First-principles data

When AlCa8CdLi6 in Cmmm (in the Ca8Zn6AlCd lattice) is calculated with r2SCAN meta-GGA, the calculated Eg is 0.00 eV.
We ran PET-OMat-S (machine-learned potential) on Co9Hf2Ta in R-3m and found that its E_f is -0.21 eV/atom.
We ran r2SCAN meta-GGA on Hg5SeSnTe5 in Pm and found that its DOS within ~0.4 eV of EF is 0.303 states/eV per atom.
We ran r2SCAN meta-GGA on C4Nb2SiTa in P3m1 (P3m1 ordered phase, 40% dissimilar pairs) and found that its DOS within ~0.4 eV of EF is 0.395 states/eV per atom.
We ran HSE06 hybrid DFT on NiPd4Se in C2/m and found that its calculated Eg is 0.00 eV.
When N2Si in Pa-3 (under biaxial strain of -2.4% in the (001) plane) is calculated with HSE06 hybrid DFT, the electron effective mass is 0.65 mₑ.
When CsKNaP in P-3m1 is calculated with r2SCAN meta-GGA (remark: doubtful), the hole effective mass (harmonic mean over directions) is 1.271 mₑ.
We ran r2SCAN meta-GGA on Cd2HgS2Se in Imm2 and found that its crystal density is 5.872 g/cc, its average nearest-neighbour interatomic distance is 2.571 Å, its a is 4.235 Å, its lattice parameter b is 12.70 Å, its lattice parameter c is 5.980 Å and its average distance from the Hg site to its 4 nearest neighbors is 2.620 Å.
We ran PET-OMat-S (machine-learned potential) on CoTiO3 in Pnma and found that its atomic volume is 10.2 Å^3/atom. Measurements on CoTiO3 (R-3) find a volume of 10.31 Å³/atom (diffraction).
When HgSSe3Zn3 in Cm is calculated with GLLB-SC, the calculated minimum direct band gap is 1.339 eV.
When AlGaLaZn2 in Imm2 (under an applied pressure of 8 GPa) is calculated with r2SCAN meta-GGA, the a is 4.128 Å, the lattice parameter b is 4.136 Å, the lattice parameter c is 10.57 Å, the crystal density is 6.743 g/cc, the average nearest-neighbour interatomic distance is 2.594 Å and the shortest center-to-vertex distance in the Ga coordination polyhedron is 2.422 Å.
When Nb11W in Cmmm is calculated with HSE06 hybrid DFT, the DOS within ~0.4 eV of EF is 1.106 states/eV per atom.
We ran HSEsol on GaMgPt in I4mm and found that its DOS within ~0.2 eV of EF is 0.224 states/eV per atom and its average Fermi velocity is 10.28 10⁵ m/s.
When SrCaCu2O4 in I4/mmm is calculated with PET-OMat-S (machine-learned potential), the atomic volume is 12.8 Å^3/atom.
We ran PET-MAD-S 1.6 (machine-learned potential) on Ag4Au5Zn in P2/m (-0.5% [100] uniaxial strain) and found that its strain-induced change in total energy is 0.080 meV/atom and its uniaxial stress (tension positive) is -0.294 GPa.
When AlMnPb in P4/nmm is calculated with DFT-LDA, the calculated Eg is 0.00 eV.
We ran DFT (PBEsol) on rock-salt ClLi in Fm-3m and found that its atomic volume is 16.2 Å^3/atom. In the lab, it shows a volume of 17.00 Å³/atom (diffraction).
When Co2FeNPt in P4/mmm (under an applied pressure of 12 GPa) is calculated with r2SCAN meta-GGA, the DOS within ~0.2 eV of EF is 0.509 states/eV per atom, the spin polarisation in the vicinity of the Fermi level is -66.13 % and the maximum atom-resolved spin moment is 2.883 Bohr magnetons.
When Ba2CuIrO6 in Fm-3m is calculated with MS0, the E_f is -1.64 eV/atom.
We ran WC on Cu5S in C2/m and found that its atomic volume is 12.0 Å^3/atom.
When MnO6SrW in P312 is calculated with DSH, the calculated Eg is 4.47 eV.
We ran DFT (PBEsol) on Hg4SnSe2Te3 in R-3m and found that its calculated Eg is 0.00 eV.
We ran AM05 on Ga2Sb2SeTe5 in P1 (remark: doubtful) and found that its hole effective mass (harmonic mean over directions) is 0.474 mₑ.
We ran rigid-ion Morse (force field) on O3SrZr in R-3 and found that its elastic stiffness coefficient c44 is 46.90 GPa, its ν_VRH is 0.315, its speed of sound (longitudinal, polycrystalline) is 6.059 km s⁻¹, its transverse acoustic velocity vT in polycrystalline form is 3.148 km s⁻¹ and its elastic-constant Debye temperature TD is 421.2 K. Measurements on O3SrZr (Pnma) find a Poisson's ratio of 0.25.